Compound  Symmetry  Case  Theory  Remark  Result  expt.
Al₃CoNiPt  C2/m, no. 12  substitutional gold impurity at the platinum site (Au_Pt), on 1 of 4 sublattice sites  DFT (PBE)  -  DOS near EF (about ±0.4 eV) 0.515 states/eV per atom; spin polarization near the Fermi level -9.84 %; largest local spin magnetic moment μ_spin 0.535 Bohr magnetons  -
ClLi  R3̄m, no. 166  neutral chlorine vacancy (V_Cl), +1% biaxial strain in the (111) plane, 32-atom supercell  RPBE  -  net μ_spin per cell 1 Bohr magnetons; largest local spin magnetic moment μ_spin 0.013 Bohr magnetons  -
ordered Al₀.₂₅In₀.₅Ga₀.₂₅Te₀.₂₅Se₀.₇₅  Cm, no. 8  -  r2SCAN+rVV10  doubtful: it includes the strain energy of another functional's geometry  E_f -0.61 eV atom⁻¹  -
Sn4S3Se  Pm  sheet, 1 layer  HSE06@PBE  doubtful  ionization potential (IP) 4.51 eV  -
ordered Ta₀.₅Nb₀.₅SeTe  P6̄m2, no. 187  neutral tellurium vacancy (V_Te), 24-atom supercell, elemental reference states  PBE+D3(BJ)  -  E_f 2.17 eV  -
HfO₂(100)  P4₂/nmc, no. 137  19.5-Å-thick slab  DFT-LDA  -  ionization potential (IP) 5.82 eV  -
zincblende CdTe(110)  -  6.8-Å-thick slab  DFT (PBE)  -  ionization potential (IP) 5.29 eV  ionisation energy = 5.8 eV ((110) face)
ordered Sc₀.₅In₀.₅N  C2/m, no. 12  substitutional carbon impurity at the nitrogen site (C_N) (next to 2 In and 4 Sc), on 1 of 16 sublattice sites  DFT (PBEsol)  doubtful: the moment doesn't fit the electron count, so bands are partly filled on this k-mesh  net μ_spin per cell 0.652 Bohr magnetons; largest local spin magnetic moment μ_spin 0.194 Bohr magnetons  -
Al₅CoNi₄(110)  P4/mmm, no. 123  4.0-Å-thick slab  DFT (PBEsol)  -  mean NN distance 2.456 Å; vertical distance between the film's topmost and bottommost nuclei 2.226 Å; separation of the closest pair of atoms 2.450 Å  -
ordered In₀.₅Ga₀.₅S  P6₃mc, no. 186  two-dimensional crystal, 3L  PBE+D3(BJ)  doubtful  CBM depth below vacuum 5.12 eV  -
C₂SiTa  P3m1, no. 156  substitutional phosphorus impurity at the carbon site (P_C) (next to 3 Si and 1 Ta), doped with 6.25% phosphorus  DFT (PBEsol)  -  DOS near EF (about ±0.4 eV) 0.258 states/eV per atom  -
CrB-type SiZr(010)  -  10.0-Å-thick slab  WC  -  work function φ 3.27 eV  -